How well do first-principles methods describe CsEr2Ag3Te5 (Cmcm)?

Volume: calculated: HSEsol 30.01 Å³/atom; r²SCAN+rVV10 30.53 Å³/atom | expt.: 30.75 Å³/atom (293 K, diffraction)